C5H9ClI5N5O (P-1): calculated and measured properties

### Volume
| source | value | notes |
|---|---|---|
| r²SCAN+rVV10 | 16.31 Å³/atom | calculated |
| expt. | 16.88 Å³/atom | 293 K, diffraction |